Calculated properties

In3Al3N4As2 in P3m1 by LDA (remark: doubtful: it includes the strain energy of another functional's geometry) => ΔEf -0.40 eV per atom
MnPt4CoNi3 in No. 44, +3% isotropic strain within the (001) plane by PBEsol => unit cell dimension a 3.773 Å, b-axis length 8.211 Å, unit cell dimension c 7.769 Å, density 14.77 g cm⁻³, mean distance to the closest neighbouring atom 2.546 Å, minimum first-shell coordination distance d_min of Ni 2.437 Å
WPt5 in P-62m by PET-OMAD-S (machine-learned potential) => bulk modulus K 277 GPa
GeSi4C5 in P3m1, on the lattice of SnSi4C5 by GFN1-xTB (tight binding) => modulus of rigidity (Hill average) 127.9 GPa, Hill Young's modulus EH 311.4 GPa, second-order elastic constant C11 375.6 GPa, second-order elastic constant C12 107.3 GPa, second-order elastic constant C13 70.61 GPa
AgCuFe2O4 in No. 187 by r2SCAN => net magnetic moment μ 1.25 μB per atom
Hf3Ga2 in No. 127 by HSE06 => density of states within about 0.2 eV of the Fermi energy 0.824 states/eV per atom
C8H4N2S2 in No. 14 by SevenNet-0+D3(BJ) (machine-learned potential) (remark: doubtful: it relaxed to a cell whose proportions differ from the given one's by over 8%) => mean atomic volume 11.5 Å³ per atom [experiment: volume 11.69 Å³/atom (153 K, diffraction)]
Ba2LaTaO6 in No. 148 by HSE06 => mean atomic volume 16.1 Å³ per atom
LaMnSbO6 in No. 149, under 9 GPa pressure by HISS (remark: doubtful) => directionally averaged hole effective mass (harmonic mean) 1.672 m_0
PbSn2Zn2Te5 in No. 107 by PET-OMat-S (machine-learned potential) (remark: without LO-TO splitting) => highest Γ-point phonon frequency 150 cm-1
C12H16Cl2AuN4O2 in No. 2, +1.6% isotropic strain within the (001) plane by optB88-vdW (remark: doubtful: the average over energy may be far from the value at the Fermi level itself, and can even change the other way) => density of states within about 0.4 eV of the Fermi energy 0.074 states/eV per atom
HfCoSn in P-62m by PET-OMat-S (machine-learned potential) => mean atomic volume 17.4 Å³ per atom